crystal & symmetry & system & method & remark & result & experiment \\
\hline
Cu$_2$CdGeSe$_3$Te & Cm & -0.5% axial strain in the [010] direction & DFT-LDA & - & strain-induced change in total energy 0.122 meV/atom; applied uniaxial stress (σ > 0 for tension) -0.340 GPa & - \\
AgCuHgSnSe4 & I-4 & - & PET-OMAD-S (machine-learned potential) & - & bulk modulus 55 GPa & - \\
TiTaCu & P4/nmm & P = 3 GPa & HSE06 hybrid DFT & - & frequency of the lowest Γ-point optical mode (negative values denote imaginary frequencies) 105.0 cm-1 & - \\
MgZrFe$_4$ & F$\bar{4}$3m & - & DFT (PBEsol) & - & electronic density of states near the Fermi level (within about 0.2 eV) 0.746 states/eV per atom; degree of spin polarisation around E$_F$ 15.63 %; Hill-averaged shear modulus G$_H$ 87.15 GPa; isotropic Young's modulus in the Voigt–Reuss–Hill (VRH) scheme 221.5 GPa; elastic stiffness c11 258.6 GPa; elastic stiffness c12 112.1 GPa & - \\
rock-salt ZnS & - & - & HISS & - & mean atomic volume 16 Å³ per atom & ZnS (4-layer polytype, P63mc): volume = 19.81 Å³/atom (diffraction) \\
AgSc$_2$AsSe$_2$ & I$\bar{4}$m2 & - & r²SCAN+SOC & - & m$_e$* 1.16 mₑ & - \\
CaPd2As2P2 & Immm & - & r2SCAN meta-GGA & - & computed E$_g$ 0.0 eV & - \\
Mg$_3$Nb$_2$O$_8$ & C2/m & -1.5% axial strain in the [001] direction & r2SCAN meta-GGA & without LO-TO splitting & highest optical phonon frequency at Γ 856 cm-1 & - \\
ZrTi2S3Se3 & P3m1 & - & rVV10 & - & electronic density of states near the Fermi level (within about 0.2 eV) 0.194 states/eV per atom; Hill-averaged shear modulus G$_H$ 23.11 GPa; isotropic Young's modulus in the Voigt–Reuss–Hill (VRH) scheme 57.64 GPa; elastic stiffness c11 114.7 GPa; elastic stiffness c12 27.61 GPa; elastic stiffness c13 14.34 GPa & - \\
Co6In2CN & Fm-3m & - & SOGGA & - & magnetic moment 0.4 μB per atom & - \\
Sr2Ag8ZnHg & P-6m2 & - & r2SCAN meta-GGA & - & electronic density of states near the Fermi level (within about 0.4 eV) 0.356 states/eV per atom & - \\
Y$_2$MoO$_2$ & I4/mmm & - & DFT (PBEsol) & not the ground state; without LO-TO splitting & highest optical phonon frequency at Γ 524 cm-1 & - \\
Sn$_3$TeSe$_5$ & R3 & (0001)-plane biaxial strain: -1.5% & r²SCAN+rVV10 & - & unit-cell edge length a 6.612 angstrom; c-axis length 19.27 angstrom; mass per unit volume 5.999 g/cm³; ⟨d$_{NN}$⟩ 2.718 angstrom; shortest Sn–neighbor distance in the first coordination shell 2.696 angstrom; maximum first-shell bond length around tin 2.885 angstrom & - \\
3R-NbSe2 & R3m & -0.5% biaxial strain in the (0001) plane & r²SCAN+D3(BJ) & without LO-TO splitting & highest optical phonon frequency at Γ 287 cm-1 & - \\
WSi$_3$C$_4$ & Amm2 & (001)-plane biaxial strain: -3% & HSE12s & - & mean atomic volume 11 Å³ per atom & - \\
Ti$_4$NbCo & P4/mmm & under +4.5% shear between [001] and [100] & DFT (PBEsol) & - & magnetic moment 0.0 μB per atom & - \\